Relaxed structures from a DFT study of Mo on C's site in Si2CN4 (Aea2)

They can include metastable forms and reference structures, such as a clean host or a free molecule. Learned potentials proposed many of the starting structures, and made any amorphous part.

A periodic cell (C23MoN96Si48, atomic moments summing to 1.5 μB), relaxed in r2SCAN with forces of up to 0.23 eV/Å left:
168
Lattice="0 -13.9259 0 0 0 -14.5487 10.9346 -6.963 -7.2743" pbc="T T T"
N 10.76 -19.389 -21.573
N 10.227 -16.806 -21.075
Si 7.658 -18.092 -19.385
Si 10.343 -16.648 -19.372
Si 8.741 -9.79 -19.411
N 8.371 -8.166 -19.144
C 8.187 -6.975 -19.141
N 7.999 -5.787 -19.063
C 10.933 -13.892 -18.973
N 10.638 -15.057 -18.909
N 7.512 -10.745 -18.653
N 10.251 -10.162 -18.655
N 8.854 -17.105 -18.635
Si 8.694 -16.744 -16.962
Si 7.676 -11.106 -16.981
Si 4.948 -9.771 -16.985
Si 10.41 -9.783 -16.983
Si 5.973 -4.139 -16.966
C 10.926 -20.875 -16.788
N 8.283 -15.131 -16.674
C 8.172 -13.931 -16.726
N 8.058 -12.731 -16.714
N 5.35 -8.154 -16.713
N 10.783 -8.147 -16.747
C 5.462 -6.954 -16.733
N 5.574 -5.755 -16.688
N 7.491 -17.728 -16.216
N 10.214 -17.092 -16.217
N 6.158 -10.752 -16.232
N 3.435 -10.113 -16.234
N 8.897 -10.14 -16.227
N 4.78 -3.143 -16.21
Si 6.001 -11.101 -14.555
Si 0.451 -10.897 -14.564
Si 8.737 -9.782 -14.55
Si 3.274 -9.733 -14.566
Si 2.229 -4.125 -14.551
Si 7.652 -18.079 -14.543
Si 4.941 -16.728 -14.533
Si 10.377 -16.73 -14.544
C 2.867 -6.901 -14.361
N 2.819 -5.697 -14.362
N 10.737 -15.102 -14.282
C 5.491 -13.921 -14.298
C 10.924 -13.912 -14.314
N 5.622 -12.723 -14.275
N 8.356 -8.159 -14.29
N 2.943 -8.102 -14.303
C 8.196 -6.966 -14.311
N 8.038 -5.772 -14.271
N 5.357 -15.118 -14.25
N 0.031 -1.385 -14.138
N 6.135 -17.731 -13.788
N 8.862 -17.098 -13.803
N 7.515 -10.747 -13.803
N 2.009 -10.631 -13.814
N 4.774 -10.141 -13.808
N 10.251 -10.13 -13.796
N 0.683 -3.974 -13.802
N 3.405 -3.097 -13.78
Mo 0.679 -13.787 -13.572
Si 2.133 -11.041 -12.164
Si 8.702 -16.739 -12.128
N 2.264 -12.787 -12.086
Si 7.678 -11.101 -12.124
Si 4.923 -9.811 -12.129
Si 10.4 -9.757 -12.119
Si 0.559 -4.161 -12.104
Si 6.008 -4.178 -12.112
Si 3.312 -2.808 -12.099
C 10.915 -20.857 -11.882
N 8.27 -15.126 -11.876
C 2.751 -13.901 -11.903
C 8.168 -13.925 -11.896
N 8.06 -12.724 -11.857
N 10.75 -8.125 -11.867
C 5.435 -6.992 -11.872
N 5.649 -5.806 -11.853
N 3.073 -15.047 -11.771
N 5.212 -8.176 -11.831
N 0.3 -5.765 -11.67
N 7.517 -17.736 -11.369
N 10.228 -17.062 -11.394
N 6.154 -10.755 -11.382
N 0.652 -10.668 -11.382
N 3.421 -10.243 -11.369
N 8.886 -10.127 -11.374
N 2.055 -3.7 -11.358
N 4.801 -3.203 -11.354
Si 7.679 -18.091 -9.687
Si 4.961 -16.758 -9.677
Si 10.353 -16.67 -9.725
Si 0.499 -11.073 -9.71
Si 5.989 -11.108 -9.704
Si 3.246 -9.793 -9.709
Si 8.733 -9.79 -9.688
Si 2.217 -4.125 -9.691
N 10.584 -15.021 -9.496
C 5.473 -13.934 -9.474
C 10.907 -13.861 -9.483
N 0.149 -12.716 -9.507
N 5.584 -12.732 -9.46
N 2.867 -8.154 -9.534
C 2.742 -6.954 -9.523
N 2.62 -5.754 -9.467
N 5.347 -15.132 -9.44
N 8.35 -8.174 -9.41
C 8.209 -6.978 -9.441
N 8.045 -5.785 -9.425
N 7.5 -10.757 -8.956
N 2.016 -10.736 -8.952
N 4.761 -10.143 -8.959
N 6.161 -17.734 -8.934
N 8.873 -17.098 -8.944
N 10.234 -10.176 -8.941
N 0.702 -3.768 -8.942
N 3.434 -3.162 -8.94
Si 8.674 -16.693 -7.277
Si 2.177 -11.094 -7.274
Si 7.653 -11.107 -7.279
Si 10.426 -9.877 -7.251
Si 4.918 -9.777 -7.283
Si 6.008 -4.153 -7.256
Si 0.542 -4.13 -7.266
Si 3.281 -2.804 -7.264
N 8.054 -15.134 -7.091
C 8.05 -13.929 -7.073
N 2.912 -15.104 -7.003
C 2.728 -13.914 -7.042
N 2.543 -12.723 -7.026
N 8.022 -12.726 -6.995
N 5.275 -8.15 -7.034
C 5.446 -6.957 -7.031
N 0.177 -5.758 -7.014
N 5.607 -5.765 -6.968
N 7.53 -17.744 -6.513
N 0.667 -10.729 -6.526
N 6.138 -10.738 -6.534
N 8.885 -10.179 -6.524
N 3.403 -10.132 -6.532
N 2.056 -3.766 -6.522
N 4.795 -3.165 -6.518
Si 5.995 -11.096 -4.857
Si 3.261 -9.758 -4.856
Si 4.944 -16.73 -4.843
Si 0.516 -11.078 -4.845
Si 2.21 -4.114 -4.842
N 5.34 -15.112 -4.574
C 5.473 -13.915 -4.611
N 0.144 -12.7 -4.569
N 5.606 -12.716 -4.586
N 2.904 -8.127 -4.597
C 2.743 -6.932 -4.613
N 2.583 -5.738 -4.571
N 6.141 -17.717 -4.093
N 2.035 -10.712 -4.107
N 4.779 -10.125 -4.111
N 0.697 -3.747 -4.098
N 3.423 -3.137 -4.094
Si 2.171 -11.034 -2.42
Si 0.558 -4.102 -2.421
Si 3.275 -2.749 -2.421
N 2.962 -15.032 -2.188
C 2.712 -13.853 -2.187
N 2.469 -12.672 -2.122
N 0.294 -5.739 -2.136
N 0.694 -10.557 -1.685
N 2.052 -3.691 -1.659

A periodic cell (C11MoN48Si24, atomic moments summing to 1.5 μB), relaxed in r2SCAN with forces of up to 0.19 eV/Å left:
84
Lattice="10.9346 0 0 5.4673 -6.963 -7.2743 5.4673 6.963 -7.2743" pbc="T T T"
C 16.406 0.001 -14.328
N 13.522 1.251 -11.975
C 19.118 -0.057 -11.866
C 13.651 0.055 -11.92
N 19.222 -1.26 -11.812
N 13.793 -1.14 -11.812
N 18.991 1.142 -11.844
Si 13.146 -4.177 -9.699
Si 7.595 -4.123 -9.659
Si 10.41 -2.868 -9.711
Si 15.811 -2.741 -9.695
Si 11.446 2.791 -9.719
Si 16.96 2.799 -9.699
Si 8.759 4.149 -9.713
Si 14.186 4.093 -9.687
C 10.912 -0.04 -9.508
N 11.088 1.153 -9.507
N 10.731 -1.232 -9.45
N 15.974 -1.086 -9.421
C 16.431 0.028 -9.436
N 16.894 1.141 -9.39
N 11.629 -3.82 -8.947
N 17.083 -3.591 -8.914
N 8.914 -3.289 -8.94
N 14.339 -3.205 -8.932
N 12.944 3.148 -8.945
N 7.481 3.341 -8.926
N 15.656 3.606 -8.945
N 10.232 3.745 -8.936
Si 11.464 -4.155 -7.264
Si 8.777 -2.758 -7.295
Si 14.128 -2.78 -7.275
Si 13.104 2.795 -7.265
Si 7.688 2.879 -7.273
Si 15.864 4.042 -7.28
Si 10.406 4.148 -7.267
Si 5.953 -3.893 -7.212
N 8.485 -1.101 -7.219
C 8.346 0.094 -7.182
N 5.401 5.637 -7.162
N 13.473 -1.232 -7.106
C 13.488 -0.027 -7.075
N 8.234 1.292 -7.11
N 10.862 5.762 -7.074
N 11.006 -5.758 -6.984
N 13.475 1.175 -6.981
N 5.526 -5.451 -6.752
N 12.997 -3.852 -6.523
N 7.497 -3.568 -6.504
N 10.272 -3.143 -6.519
N 15.679 -2.867 -6.521
N 6.152 3.064 -6.521
N 11.594 3.161 -6.503
N 14.338 3.73 -6.515
N 8.872 3.884 -6.517
Si 7.646 -4.081 -4.877
Si 13.138 -4.203 -4.85
Si 4.905 -2.753 -4.817
Si 10.41 -2.824 -4.831
Si 6.022 2.8 -4.839
Si 11.43 2.812 -4.827
Si 14.188 4.097 -4.844
Si 8.72 4.209 -4.834
C 10.897 -0.001 -4.573
N 10.969 1.204 -4.558
N 10.828 -1.206 -4.515
C 5.47 0.008 -4.459
N 5.688 1.19 -4.477
N 5.246 -1.171 -4.352
N 11.616 -3.829 -4.106
N 6.135 -3.747 -4.106
N 3.397 -3.198 -4.099
N 8.883 -3.161 -4.097
N 12.976 3.093 -4.08
N 7.528 3.198 -4.094
N 4.778 3.751 -4.11
N 10.247 3.844 -4.096
N 3.109 -1.094 -2.279
C 2.68 0.015 -2.177
C 8.218 -0.043 -2.184
N 8.047 1.152 -2.199
N 8.393 -1.235 -2.114
N 2.118 1.108 -1.989
Mo 0.535 0.188 -0.541

A periodic cell (C11MoN48Si24, charge -2), relaxed in r2SCAN with forces of up to 0.18 eV/Å left:
84
Lattice="10.9346 0 0 5.4673 -6.963 -7.2743 5.4673 6.963 -7.2743" pbc="T T T"
C 16.412 0.011 -14.305
N 20.415 -1.079 -13.234
N 13.8 -1.176 -11.885
C 13.68 0.027 -11.88
N 13.574 1.232 -11.806
N 19.009 1.234 -11.701
C 18.998 0.043 -11.482
N 18.995 -1.146 -11.228
Si 7.747 -4.033 -9.79
Si 13.136 -4.331 -9.714
Si 15.875 -2.867 -9.706
Si 10.466 -2.762 -9.7
Si 16.995 2.738 -9.729
Si 11.48 2.885 -9.731
Si 8.747 4.216 -9.731
Si 14.278 4.18 -9.669
C 16.434 -0.072 -9.481
C 10.981 0.053 -9.457
N 16.845 1.062 -9.516
N 11.067 1.257 -9.494
N 16.015 -1.2 -9.391
N 10.898 -1.147 -9.351
N 11.644 -3.797 -8.958
N 17.179 -3.722 -8.993
N 14.393 -3.365 -8.971
N 8.95 -3.114 -8.95
N 7.551 3.22 -8.978
N 12.978 3.254 -8.971
N 15.71 3.532 -8.976
N 10.263 3.853 -8.975
Mo 15.469 6.653 -7.44
N 5.743 -5.906 -7.255
Si 6.063 -4.27 -7.336
Si 11.471 -4.142 -7.282
Si 14.238 -2.937 -7.316
Si 8.757 -2.786 -7.281
N 13.351 1.056 -7.269
Si 13.157 2.752 -7.307
Si 7.69 2.885 -7.291
Si 10.442 4.155 -7.286
Si 15.843 4.157 -7.34
C 13.607 -0.12 -7.187
N 13.836 -1.302 -7.073
N 11.002 -5.747 -6.99
N 8.385 -1.15 -6.994
C 8.212 0.045 -7.046
N 8.036 1.239 -7.038
N 10.873 5.77 -7
N 15.757 -3.26 -6.564
N 11.632 3.144 -6.564
N 13.007 -3.87 -6.531
N 7.564 -3.785 -6.537
N 10.286 -3.125 -6.526
N 6.209 3.298 -6.531
N 14.404 3.559 -6.509
N 8.923 3.825 -6.534
Si 7.706 -4.102 -4.855
Si 4.964 -2.789 -4.92
Si 5.979 2.901 -4.87
Si 11.552 2.877 -4.863
Si 14.281 4.475 -4.947
Si 13.167 -4.148 -4.841
Si 10.438 -2.771 -4.846
Si 8.735 4.143 -4.842
N 5.337 -1.143 -4.721
C 5.433 0.064 -4.729
N 5.508 1.268 -4.709
N 10.875 -1.158 -4.585
C 11.027 0.042 -4.598
N 11.195 1.234 -4.555
N 13.057 3.287 -4.179
N 11.636 -3.786 -4.119
N 6.18 -3.729 -4.128
N 3.441 -3.112 -4.14
N 8.896 -3.071 -4.11
N 7.529 3.137 -4.11
N 10.273 3.805 -4.127
N 4.822 3.917 -4.099
C 2.794 0.085 -2.264
N 7.825 0.956 -2.327
N 2.697 1.283 -2.297
N 2.9 -1.121 -2.186
N 8.874 -1.154 -1.804
C 8.527 0.12 -1.642

A periodic cell (C23MoN96Si48, charge -3, atomic moments summing to 0.7 μB), relaxed in r2SCAN:
168
Lattice="0 -13.9259 0 0 0 -14.5487 10.9346 -6.963 -7.2743" pbc="T T T"
N 10.21 -16.853 -21.077
Si 7.651 -18.092 -19.398
Si 10.374 -16.703 -19.381
Si 8.757 -9.79 -19.421
C 8.19 -6.98 -19.166
N 8.357 -8.173 -19.144
N 7.986 -5.794 -19.104
C 10.91 -13.913 -18.985
N 10.676 -15.094 -18.939
N 7.524 -10.749 -18.653
N 10.259 -10.162 -18.66
N 8.859 -17.123 -18.64
Si 8.709 -16.779 -16.965
Si 7.674 -11.123 -16.982
Si 4.928 -9.805 -16.973
Si 10.413 -9.789 -16.991
Si 5.948 -4.138 -16.974
N 5.34 -8.173 -16.759
C 5.46 -6.973 -16.758
N 8.335 -15.149 -16.682
C 8.189 -13.953 -16.735
N 8.047 -12.755 -16.727
N 10.754 -8.162 -16.706
N 5.592 -5.775 -16.705
N 7.482 -17.738 -16.225
N 10.225 -17.14 -16.214
N 6.169 -10.752 -16.224
N 3.431 -10.155 -16.229
N 8.899 -10.165 -16.228
N 4.761 -3.149 -16.241
C 2.427 -14.063 -16.074
Si 4.906 -16.733 -14.566
Si 8.735 -9.806 -14.553
Si 3.287 -9.737 -14.565
Si 2.223 -4.111 -14.575
Si 7.624 -18.088 -14.549
Si 10.38 -16.783 -14.541
Si 5.993 -11.122 -14.547
Si 0.492 -10.95 -14.527
N 3.151 -8.067 -14.385
C 2.935 -6.886 -14.42
N 2.773 -5.695 -14.411
N 5.391 -15.139 -14.285
N 10.751 -15.145 -14.294
C 10.925 -13.953 -14.332
Mo 1.232 -13.899 -14.345
C 5.5 -13.942 -14.317
N 5.676 -12.749 -14.292
N 8.371 -8.174 -14.296
C 8.19 -6.982 -14.322
N 8.009 -5.791 -14.289
N 0.168 -1.402 -14.273
N 0.055 -12.491 -14.143
N 6.115 -17.731 -13.807
N 8.86 -17.135 -13.802
N 7.515 -10.76 -13.796
N 1.998 -10.491 -13.777
N 4.785 -10.161 -13.793
N 10.25 -10.166 -13.803
N 0.669 -4.015 -13.814
N 3.401 -3.126 -13.814
C 2.428 -13.891 -12.509
Si 2.189 -11.137 -12.175
Si 8.7 -16.765 -12.129
Si 7.657 -11.11 -12.116
Si 4.908 -9.787 -12.12
Si 10.406 -9.808 -12.124
Si 0.565 -4.178 -12.117
Si 5.934 -4.12 -12.125
Si 3.202 -2.636 -12.148
N 8.307 -15.133 -11.918
N 2.837 -14.995 -11.895
C 8.169 -13.936 -11.906
N 2.631 -12.704 -11.945
N 5.332 -8.156 -11.872
N 10.773 -8.179 -11.884
C 5.444 -6.955 -11.889
C 10.9 -6.981 -11.882
N 8.038 -12.738 -11.841
N 5.565 -5.754 -11.844
N 0.199 -5.767 -11.659
N 7.475 -17.721 -11.383
N 10.221 -17.091 -11.378
N 0.671 -10.699 -11.377
N 6.147 -10.738 -11.368
N 8.886 -10.151 -11.377
N 3.398 -10.109 -11.372
N 2.064 -3.759 -11.387
N 4.745 -3.121 -11.392
Si 7.638 -18.081 -9.704
Si 4.912 -16.715 -9.72
Si 10.354 -16.702 -9.698
Si 0.528 -11.112 -9.731
Si 5.974 -11.101 -9.694
Si 3.241 -9.782 -9.708
Si 8.742 -9.801 -9.691
Si 2.213 -4.126 -9.728
N 10.497 -15.025 -9.5
C 10.898 -13.89 -9.498
C 2.739 -6.951 -9.453
C 8.203 -6.976 -9.473
N 7.976 -5.792 -9.469
C 0.004 -0.007 -9.484
N 5.324 -15.113 -9.38
C 5.458 -13.918 -9.441
N 0.161 -12.739 -9.444
N 5.63 -12.725 -9.407
N 8.405 -8.164 -9.443
N 2.888 -8.148 -9.401
N 2.594 -5.754 -9.434
N 6.119 -17.717 -8.962
N 7.487 -10.728 -8.95
N 10.222 -10.239 -8.954
N 0.695 -3.79 -8.954
N 8.849 -17.122 -8.949
N 2.016 -10.724 -8.929
N 4.753 -10.139 -8.935
N 3.414 -3.171 -8.946
Si 8.68 -16.716 -7.279
Si 2.176 -11.115 -7.263
Si 7.669 -11.093 -7.279
Si 10.467 -9.857 -7.27
Si 4.906 -9.793 -7.256
Si 0.54 -4.162 -7.284
Si 5.983 -4.146 -7.285
Si 3.259 -2.83 -7.274
N 8.098 -15.131 -7.104
C 8.073 -13.927 -7.091
N 2.873 -15.133 -6.998
C 2.709 -13.94 -7.04
N 2.542 -12.746 -7.019
N 8.028 -12.723 -7.022
N 5.252 -8.16 -6.986
C 5.431 -6.969 -7.038
N 0.162 -5.795 -7.037
N 5.603 -5.777 -7.03
N 7.497 -17.735 -6.525
N 0.667 -10.766 -6.494
N 6.151 -10.737 -6.522
N 3.398 -10.165 -6.494
N 8.902 -10.159 -6.536
N 2.049 -3.813 -6.527
N 4.765 -3.197 -6.525
Si 4.926 -16.743 -4.85
Si 0.514 -11.129 -4.805
Si 6.004 -11.11 -4.847
Si 3.23 -9.839 -4.8
Si 2.227 -4.147 -4.838
N 5.391 -15.129 -4.673
C 5.491 -13.931 -4.642
N 0.062 -12.743 -4.572
N 5.627 -12.733 -4.584
C 2.717 -6.996 -4.604
N 2.61 -5.792 -4.614
N 2.823 -8.2 -4.547
N 6.131 -17.73 -4.104
N 2.041 -10.844 -4.057
N 4.779 -10.151 -4.104
N 0.692 -3.814 -4.116
N 3.413 -3.147 -4.102
Si 0.574 -4.13 -2.424
Si 3.239 -2.622 -2.424
N 3.015 -14.907 -2.346
Si 2.171 -11.216 -2.317
N 0.352 -5.788 -2.177
N 2.326 -12.736 -1.683
N 0.688 -10.559 -1.668
N 2.045 -3.683 -1.684

A periodic cell (C11MoN48Si24, charge -3, atomic moments summing to 0.8 μB), relaxed in r2SCAN with forces of up to 0.24 eV/Å left:
84
Lattice="10.9346 0 0 5.4673 -6.963 -7.2743 5.4673 6.963 -7.2743" pbc="T T T"
C 16.378 0.004 -14.421
Mo 10.532 -0.017 -12.707
C 19.475 0.023 -12.101
N 19.292 -1.269 -11.857
N 13.99 -1.048 -11.859
C 13.779 0.144 -11.887
N 13.624 1.34 -11.865
N 18.61 0.977 -11.843
C 10.891 -0.043 -10.427
Si 10.423 -2.748 -9.799
N 11.09 1.131 -9.834
Si 11.435 2.718 -9.802
Si 7.671 -4.18 -9.67
Si 13.147 -4.074 -9.709
Si 15.909 -2.822 -9.659
N 10.801 -1.154 -9.711
Si 16.896 2.82 -9.681
Si 8.718 4.055 -9.729
Si 14.189 4.176 -9.658
N 16.338 -1.203 -9.384
C 16.402 0.003 -9.428
N 16.435 1.209 -9.376
N 11.637 -3.737 -8.966
N 8.915 -3.196 -8.968
N 12.95 3.164 -8.979
N 10.223 3.703 -8.964
N 17.078 -3.849 -8.888
N 14.371 -3.137 -8.94
N 7.49 3.141 -8.941
N 15.712 3.827 -8.91
Si 11.481 -4.141 -7.308
Si 8.797 -2.782 -7.313
Si 14.158 -2.815 -7.256
Si 7.69 2.81 -7.266
Si 13.074 2.783 -7.306
Si 10.387 4.136 -7.314
Si 5.98 -4.102 -7.15
Si 15.871 4.087 -7.179
N 10.994 -5.758 -7.141
C 13.45 -0.062 -7.07
C 8.389 0.055 -7.079
N 13.325 1.132 -7.054
N 10.804 5.765 -7.132
N 13.555 -1.261 -7.007
N 8.482 -1.144 -7.044
N 8.307 1.256 -7.029
N 15.719 -2.95 -6.556
N 5.374 5.555 -6.565
N 13.003 -3.886 -6.535
N 7.549 -3.657 -6.535
N 10.287 -3.17 -6.518
N 6.144 2.959 -6.548
N 11.581 3.186 -6.518
N 14.322 3.635 -6.529
N 8.858 3.874 -6.529
N 5.551 -5.509 -6.367
Si 7.684 -4.003 -4.863
Si 14.188 4.112 -4.86
Si 13.112 -4.35 -4.845
Si 4.87 -2.759 -4.848
Si 10.448 -2.803 -4.84
Si 6.047 2.744 -4.847
Si 11.442 2.843 -4.835
Si 8.748 4.256 -4.848
N 10.893 -1.18 -4.616
C 10.927 0.025 -4.633
N 10.955 1.231 -4.59
N 4.925 -1.086 -4.5
C 5.47 -0.009 -4.532
N 6.018 1.069 -4.505
N 11.619 -3.791 -4.08
N 6.215 -3.532 -4.112
N 3.411 -3.32 -4.114
N 8.919 -3.067 -4.081
N 12.956 3.107 -4.078
N 7.523 3.294 -4.104
N 4.732 3.537 -4.117
N 10.248 3.833 -4.078
N 2.865 -1.261 -2.227
C 2.717 -0.063 -2.203
C 8.213 0.05 -2.186
N 8.1 1.252 -2.219
N 8.319 -1.152 -2.111
N 2.573 1.136 -2.132

A periodic cell (C23MoN96Si48, charge +1, atomic moments summing to 0.8 μB), relaxed in r2SCAN with forces of up to 0.11 eV/Å left:
168
Lattice="0 -13.9259 0 0 0 -14.5487 10.9346 -6.963 -7.2743" pbc="T T T"
N 10.211 -16.782 -21.038
Si 7.701 -18.029 -19.384
Si 8.728 -9.707 -19.409
Si 10.365 -16.566 -19.321
C 10.901 -13.783 -19.098
N 8.302 -8.107 -19.107
C 8.222 -6.905 -19.144
N 8.135 -5.705 -19.109
N 10.692 -14.961 -18.926
N 7.533 -10.73 -18.672
N 10.248 -10.032 -18.661
N 6.167 -17.74 -18.646
N 8.865 -17.017 -18.611
Si 7.691 -11.102 -16.995
Si 4.925 -9.843 -16.989
Si 10.404 -9.729 -16.97
Si 6.033 -4.21 -16.979
Si 8.71 -16.725 -16.92
C 10.923 -20.845 -16.753
C 5.446 -7.023 -16.756
C 8.186 -13.925 -16.696
N 8.076 -12.725 -16.741
N 5.203 -8.204 -16.726
N 5.677 -5.841 -16.729
N 8.288 -15.123 -16.586
N 10.761 -8.111 -16.645
N 7.525 -17.756 -16.204
N 10.237 -17.087 -16.194
N 6.165 -10.767 -16.238
N 3.421 -10.269 -16.202
N 8.889 -10.126 -16.234
N 4.802 -3.249 -16.225
Si 4.981 -16.756 -14.559
Si 5.994 -11.112 -14.559
Si 8.736 -9.807 -14.552
Si 3.311 -9.701 -14.562
Si 7.681 -18.108 -14.526
Si 10.407 -16.761 -14.515
N 3.022 -8.039 -14.492
Si 2.213 -4.04 -14.546
N 5.407 -15.131 -14.381
C 5.487 -13.929 -14.361
Si 0.498 -10.812 -14.415
C 2.787 -6.858 -14.418
N 5.552 -12.725 -14.298
C 8.204 -6.997 -14.275
N 2.555 -5.678 -14.31
N 10.807 -15.151 -14.21
N 8.356 -8.192 -14.242
N 8.052 -5.801 -14.239
N 0.078 -12.432 -13.966
N 6.163 -17.736 -13.785
N 8.891 -17.13 -13.775
N 7.515 -10.791 -13.819
N 2.035 -10.513 -13.754
N 10.261 -10.173 -13.824
N 4.797 -10.114 -13.8
N 0.707 -3.631 -13.811
N 3.448 -3.091 -13.808
Si 10.416 -9.849 -12.152
Si 8.733 -16.769 -12.106
Si 7.652 -11.144 -12.143
Si 2.184 -10.991 -12.106
Si 4.949 -9.766 -12.114
Si 5.999 -4.144 -12.105
Si 0.54 -4.01 -12.14
Si 3.304 -2.722 -12.125
N 2.523 -12.638 -11.95
N 2.979 -15.007 -11.883
C 8.19 -13.958 -11.871
C 2.747 -13.822 -11.937
N 8.007 -12.768 -11.857
N 5.344 -8.149 -11.856
C 5.474 -6.952 -11.862
C 10.914 -7.025 -11.864
N 0.174 -5.642 -11.936
N 8.376 -15.147 -11.819
N 10.823 -8.226 -11.842
N 5.606 -5.755 -11.804
N 7.523 -17.739 -11.357
N 10.253 -17.136 -11.351
N 6.149 -10.759 -11.375
N 0.673 -10.606 -11.366
N 8.891 -10.188 -11.421
N 2.058 -3.667 -11.397
N 4.805 -3.137 -11.373
N 3.435 -10.09 -11.349
Si 8.717 -9.818 -9.759
Si 7.683 -18.082 -9.681
Si 4.961 -16.748 -9.685
Si 10.365 -16.729 -9.691
Si 0.519 -11.055 -9.71
Si 5.977 -11.109 -9.692
Si 3.26 -9.744 -9.671
Si 2.207 -4.102 -9.736
N 8.371 -8.165 -9.566
N 0.154 -12.691 -9.524
C 8.236 -6.97 -9.515
C 2.73 -6.931 -9.489
N 2.561 -5.739 -9.537
N 5.361 -15.134 -9.388
N 10.803 -15.133 -9.4
C 5.49 -13.935 -9.432
N 5.625 -12.736 -9.411
N 2.899 -8.121 -9.386
N 8.166 -5.764 -9.397
N 7.492 -10.719 -8.962
N 10.204 -10.244 -9.001
N 0.693 -3.756 -8.976
N 3.437 -3.172 -8.958
N 6.162 -17.757 -8.945
N 8.866 -17.066 -8.925
N 2.033 -10.725 -8.942
N 4.769 -10.137 -8.931
N 10.843 -8.066 -7.563
Si 10.41 -9.726 -7.367
Si 8.667 -16.618 -7.267
Si 2.188 -11.145 -7.28
Si 7.695 -11.025 -7.282
Si 4.914 -9.796 -7.251
Si 0.541 -4.172 -7.314
Si 6.031 -4.176 -7.263
Si 3.277 -2.85 -7.279
N 8.136 -15.029 -7.09
C 8.153 -13.823 -7.063
N 0.158 -5.798 -7.08
N 2.901 -15.16 -6.967
C 2.719 -13.97 -7.039
N 2.532 -12.779 -7.042
N 8.165 -12.62 -6.981
N 5.239 -8.167 -6.953
C 0.014 -6.994 -7.04
C 5.481 -6.987 -6.992
N 5.728 -5.806 -6.968
N 8.901 -10.004 -6.559
N 2.059 -3.835 -6.55
N 7.534 -17.672 -6.511
N 0.679 -10.802 -6.498
N 6.169 -10.739 -6.529
N 3.408 -10.207 -6.499
N 4.791 -3.224 -6.535
Si 4.958 -16.786 -4.867
Si 6.025 -11.133 -4.863
Si 2.215 -4.228 -4.886
Si 0.51 -11.174 -4.829
Si 3.241 -9.867 -4.825
N 5.301 -15.154 -4.591
C 5.496 -13.964 -4.633
N 5.681 -12.771 -4.606
C 2.703 -7.059 -4.606
N 2.594 -5.857 -4.63
N 0.082 -12.785 -4.502
N 2.805 -8.26 -4.518
N 4.768 -10.217 -4.103
N 0.702 -3.856 -4.128
N 3.437 -3.25 -4.128
N 2.043 -10.885 -4.05
Si 3.332 -2.888 -2.47
Si 2.139 -11.153 -2.362
Si 0.553 -4.165 -2.448
N 3.129 -15.077 -2.321
C 2.679 -13.996 -2.169
C 0.098 -6.986 -2.164
N 0.356 -5.811 -2.135
N 2.092 -12.907 -1.936
N 2.031 -3.663 -1.68
N 0.617 -10.774 -1.613
Mo 0.257 -13.419 -0.841

A periodic cell (C11MoN48Si24, charge +1, atomic moments summing to 0.8 μB), relaxed in r2SCAN with forces of up to 0.12 eV/Å left:
84
Lattice="10.9346 0 0 5.4673 -6.963 -7.2743 5.4673 6.963 -7.2743" pbc="T T T"
C 16.341 0.045 -14.313
Mo 10.795 -0.274 -13.076
N 19.832 -0.998 -12.177
C 19.195 0.069 -12.015
N 18.722 1.146 -11.861
N 13.799 -1.187 -11.836
C 13.682 0.016 -11.822
N 13.528 1.213 -11.742
Si 13.137 -4.169 -9.705
Si 7.687 -4.112 -9.725
Si 15.883 -2.873 -9.688
Si 10.421 -2.812 -9.729
Si 16.928 2.763 -9.744
Si 11.418 2.863 -9.712
Si 14.188 4.132 -9.7
Si 8.685 4.161 -9.723
N 10.815 -1.163 -9.628
N 16.656 1.111 -9.565
C 16.482 -0.078 -9.504
C 10.908 0.039 -9.527
N 16.335 -1.272 -9.399
N 10.99 1.238 -9.442
N 11.625 -3.763 -8.961
N 14.355 -3.198 -8.963
N 8.899 -3.135 -8.969
N 7.488 3.171 -8.967
N 12.933 3.195 -8.972
N 15.664 3.616 -8.972
N 10.208 3.843 -8.966
N 17.087 -3.89 -8.942
Si 11.438 -4.115 -7.286
Si 8.726 -2.806 -7.283
Si 14.193 -2.816 -7.297
Si 7.705 2.77 -7.301
Si 13.077 2.799 -7.308
Si 15.886 3.907 -7.314
Si 10.365 4.191 -7.285
Si 6 -4.161 -7.238
C 8.254 -0.01 -7.068
C 13.596 -0.02 -7.075
N 8.266 1.196 -7.087
N 13.425 1.173 -7.067
N 10.999 -5.719 -7.01
N 8.253 -1.214 -6.995
N 13.754 -1.213 -7.027
N 5.496 5.509 -7.031
N 10.751 5.809 -6.993
N 5.618 -5.715 -6.596
N 12.979 -3.811 -6.552
N 15.716 -3.129 -6.558
N 14.35 3.706 -6.558
N 7.542 -3.82 -6.535
N 10.255 -3.1 -6.539
N 6.154 2.943 -6.545
N 11.591 3.217 -6.544
N 8.847 3.824 -6.537
Si 13.063 -4.1 -4.876
Si 4.906 -2.833 -4.871
Si 10.369 -2.737 -4.857
Si 11.483 2.882 -4.863
Si 8.723 4.143 -4.85
Si 14.261 4.155 -4.914
Si 7.667 -4.133 -4.845
Si 6.022 2.726 -4.84
N 10.72 -1.108 -4.595
C 11 0.065 -4.602
N 11.297 1.235 -4.551
N 5.206 -1.213 -4.547
C 5.423 -0.031 -4.521
N 5.627 1.153 -4.418
N 6.134 -3.784 -4.119
N 11.583 -3.727 -4.119
N 3.405 -3.257 -4.114
N 8.856 -3.121 -4.116
N 7.522 3.151 -4.111
N 12.965 3.4 -4.096
N 4.82 3.784 -4.149
N 10.233 3.78 -4.101
N 2.702 1.236 -2.366
N 2.8 -1.175 -2.269
C 2.745 0.029 -2.332
N 8.463 -1.201 -2.063
C 8.237 -0.017 -2.139
N 8.016 1.169 -2.143
